DFT results

crystal; space group; case; experimental value; theory; result
weberite-type Y₃TaO₇; C222₁; -2% uniaxial strain along [010]; unstrained Y3TaO7 (C2221): volume 13.17 Å³/atom (diffraction); DFT-PBEsol; atomic volume 13.0 A^3/atom
ordered PdGe₀.₂₅Si₀.₇₅; Pm; -; -; DFT-r2SCAN; "lattice parameter a 5.622 Å; b 3.489 Å; lattice constant c 6.173 Å; mass density 7.989 g cm⁻³; mean nearest-neighbour (NN) spacing 2.447 Å; ∠(a, c) of the conventional cell 90.03 degrees"